First-principles data

Within HSE06, Pb2RbCsI6 (P4/mmm, no. 123) (at a pressure of 3 GPa) is found to have a calculated smallest direct gap of 1.365 eV.
Ag (Fm-3m) (at 12 GPa) was studied in SCC-DFTB (tight binding), where its calculated band gap equals 0.0 eV. Measurements on Ag (Fm-3m) at ambient pressure find a band gap of 0 eV (a metal, no gap).
Within MACE-MPA-0 (machine-learned potential), TaW3Si8 (C2/m) is found to have a volume of 14 Å³ per atom.
27R-SiC (R3m) (+1.6% uniaxial strain along [11-20], other dimensions held) was studied in GFN1-xTB (tight binding), where its hole mass (harmonic mean over directions) equals 0.861 m_e. Measurements on unstrained SiC (α, P63mc) find a hole mass of 1 m_e (weighted average).
Within PBEsol, Al2TlKCl8 (Cmmm, no. 65) is found to have a density of 3.151 g/cm³, a mean distance to the nearest neighbour of 2.505 Å, a lattice constant a of 8.966 Å, a lattice constant b of 8.969 Å, a lattice constant c of 7.615 Å and a mean distance from the Cl site to its first shell of neighbours of 2.319 Å.
ordered In0.5Ga0.5P (Pmn21, no. 31) (+1% strain applied along the [100] axis) was studied in PBEsol, where its volume equals 23 Å³ per atom.
SnSi3CGe3 (Pm, no. 6) ((001)-plane biaxial strain: +3%) was studied in PET-OMat-S (machine-learned potential), where its volume equals 21 Å³ per atom.
Ta2LiKO6 (R32, no. 155) was studied in PBE, where its mean electron mass equals 0.49 electron masses.
Al6P5As (Cm, no. 8) was studied in PBEsol, where its energy of formation equals -0.5 eV per atom.
ordered Ga0.5Al0.5Sb (R3m, no. 160) was studied in SevenNet-0 (machine-learned potential), where its lowest optical phonon at the zone centre (negative if imaginary) equals 52.59 cm⁻¹.
Bi6Mn2Ca2O13 (Pm, no. 6) was studied in r2SCAN, where its net moment equals 0.0 μB per atom.
Ba6LiNaN2 (P-6m2, no. 187) was studied in PBEsol, where its lattice constant a equals 8.256 Å, its lattice constant c equals 6.843 Å, its density equals 3.625 g/cm³, its mean distance to the nearest neighbour equals 2.991 Å, its shortest distance from Na to its first shell of neighbours equals 4.138 Å and its longest distance from Na to its first shell of neighbours equals 4.345 Å.
LaMg4NaSb4 (P2/m, no. 10) was studied in PBEsol+D3(BJ), where its hole mass (harmonic mean over directions) equals 0.244 m_e.
h-BN (P63/mmc, no. 194) was studied in GW (G0W0@LDA), where its calculated smallest direct gap equals 4.959 eV. Experimentally, BN (hexagonal layered, P63/mmc) has a smallest direct gap of 6.36 eV (film, 300 K, photocurrent excitation spectroscopy).
Ta2CSi (Pmmn, no. 59) (at a pressure of 3 GPa) was studied in r2SCAN, where its volume equals 14 Å³ per atom.
Ru ((10-10)-plane biaxial strain: -0.8%) was studied in GFN1-xTB (tight binding), where its lowest optical phonon at the zone centre (negative if imaginary) equals 162.3 cm⁻¹.